Simulation summary

* Ag$_{3}$AlGa$_{2}$S$_{6}$ [P31c, No. 159]: B1WC computed energy gap 2.13 eV
* ZrSiS$_{4}$ [I4$_{1}$/amd, No. 141], at 2 GPa: HSE computed energy gap 2.53 eV
* C$_{8}$O$_{4}$Se$_{2}$ [Pnnm, No. 58]: GGA-PBEsol computed energy gap 1.18 eV
* CaCu$_{6}$Ga$_{2}$ [P4/mmm, No. 123], on the lattice of CaCu6Si2: rMS-RPBEl computed energy gap 0.00 eV
* copper selenophosphate [Pmn2$_{1}$, No. 31]: LDA computed energy gap 0.00 eV; vs experiment: band gap 1.35 eV (optical band gap)
* NiCu$_{4}$Al$_{5}$ [P3m1, No. 156]: mBEEF computed energy gap 0.00 eV
* Cd2AlIn3Se8 [R-3m]: LDA (remark: doubtful: the gap is so narrow that the bands may be crossed or inverted) computed energy gap 0.12 eV
* S$_{2}$As$_{2}$O$_{9}$ [P2$_{1}$/c, No. 14], at 1.5 GPa: rVV10 computed energy gap 4.03 eV
* Mg$_{3}$SnSi$_{2}$O$_{8}$ [C2/m, No. 12], +1% biaxial strain in the (100) plane: HSE computed energy gap 3.26 eV
* MgZrF6 [P4/mmm], +1.6% biaxial strain in the (001) plane: OFR2 computed energy gap 0.00 eV
* C$_{10}$H$_{5}$ClO$_{3}$ [P$\bar{1}$, No. 2], at 6 GPa: HSE06+D3(BJ) computed energy gap 3.58 eV
* Sc2Y2GaN5 [R-3m], on the lattice of Sc2In2GaN5: MS0 computed energy gap 0.72 eV
* CaRhH6 [R-3m]: HSE computed energy gap 0.00 eV
* Ba$_{4}$TiRu$_{3}$O$_{12}$ [R$\bar{3}$m, No. 166], at 5 GPa: AM05 computed energy gap 0.00 eV
* NaPbLaBr$_{6}$ [P3, No. 143]: evGW0@r2SCAN computed energy gap 5.67 eV
* HfFe$_{4}$Pd [F$\bar{4}$3m, No. 216]: optB88-vdW computed energy gap 0.00 eV